With DFT-r2SCAN, we obtain for tetragonal AlAs in P4<sub>2</sub>/mnm (remark: without LO-TO splitting) a top zone-centre optical mode of 379 cm-1. In the lab, AlAs (zinc blende, F-43m) shows a highest zone-centre phonon of 363 cm⁻¹ (Raman). Calculations on rhombohedral SrHgAsI in R-3m with rVV10 (remark: without LO-TO splitting) yield a top zone-centre optical mode of 156 cm-1. Calculations on cubic Mg<sub>4</sub>Te<sub>3</sub>O in P-43m with OFR2 yield a formation energy from the elements of -1.18 eV per atom. With DFT-PBEsol, we obtain for orthorhombic LaZn<sub>4</sub>In in Cmmm a bulk modulus B of 78 GPa. Calculations on CsYCdBr6 in P312 with DFT-r2SCAN yield a calculated band-gap energy of 3.97 eV. Calculations on trigonal Pb<sub>3</sub>Ge<sub>2</sub>Si in P3m1 (in the unit cell of Sn<sub>3</sub>Ge<sub>2</sub>Si) with OFR2 yield a density of states within about 0.2 eV of the Fermi energy of 0.090 states/eV per atom. Calculations on cubic LiTiRuAs in F-43m with DFT-HSE06 yield a calculated band-gap energy of 1.70 eV. Calculations on Ba2Zn3CdO6 in C2 with r2SCAN+D3(BJ)-ATM yield an average volume per atom of 13.9 Å^3/atom. Calculations on MgY2GeO6 in R-3 with DFT-HSE06 yield a calculated lowest direct bandgap of 6.811 eV. Calculations on BaInN in P4/nmm with PET-MAD-S 1.6 (machine-learned potential) yield a formation energy from the elements of -0.55 eV per atom. Calculations on trigonal MgLaCu<sub>2</sub>P<sub>2</sub> in P-3m1 with N12 (remark: doubtful: it relaxed to a cell whose proportions differ from the given one's by over 8%) yield a lowest ω<sub>opt</sub>(Γ) (< 0 if imaginary) of 99.17 cm-1. With PBEsol+DMFT, we obtain for monoclinic CaCoS<sub>2</sub>O<sub>8</sub> in C2/m a max. long-lived d moment (PM state) of 2.887 Bohr magnetons and a maximum equal-time d-shell moment of 2.907 Bohr magnetons. With DFT (LDA), we obtain for GaBAsSb in Cc (remark: without LO-TO splitting) a top zone-centre optical mode of 596 cm-1. Calculations on B1 BaO with GW (G₀W₀@HSE06) yield a calculated band-gap energy of 3.75 eV. Measurements on it find a band gap of 4.2 eV (single crystal). With DFT-PBEsol, we obtain for cubic Ba<sub>2</sub>RhTaO<sub>6</sub> in Fm-3m a G<sub>VRH</sub> of 99.83 GPa, a Hill-averaged Young's modulus of 253.5 GPa, a C11 of 360.5 GPa, a C12 of 95.03 GPa and a C44 of 82.40 GPa. With DFT (LDA), we obtain for LaPdBi in F-43m an average volume per atom of 26.1 Å^3/atom. Calculations on monoclinic Ag<sub>2</sub>VPO<sub>6</sub> in C2/m (pressurized to 6 GPa) with DFT-PBEsol yield a calculated band-gap energy of 1.63 eV. Calculations on orthorhombic MnCd<sub>3</sub>O<sub>4</sub> in Pmmm with DFT-HSE06 yield an average volume per atom of 12.5 Å^3/atom. With r2SCAN+D3(BJ)-ATM, we obtain for LiNbO3-type ZnTiO3 in R3c an average volume per atom of 10.2 Å^3/atom. With MN15, we obtain for GeSe2 in I-42d (+3% biaxial strain in the (110) plane) a calculated lowest direct bandgap of 4.081 eV. In experiments on unstrained GeSe2 (P21/c), the band gap is 2.5 eV (crystalline). With DFT-PBEsol, we obtain for Au2CaSiS4 in Pmn21 a formation energy from the elements of -0.73 eV per atom. Calculations on monoclinic HfTa<sub>2</sub>Pt<sub>2</sub>S<sub>10</sub> in C2/m ((100) biaxial strain, ε = -0.75%) with rVV10 yield a lowest ω<sub>opt</sub>(Γ) (< 0 if imaginary) of 46.58 cm-1. Calculations on trigonal SrInP in P3m1 (in the unit cell of SrInAs) with DFT-HSE06 yield a calculated lowest direct bandgap of 0.805 eV. Calculations on Mo3Al2GaSb3 in Fmm2 with DFT-PBEsol yield a bulk modulus B of 156 GPa.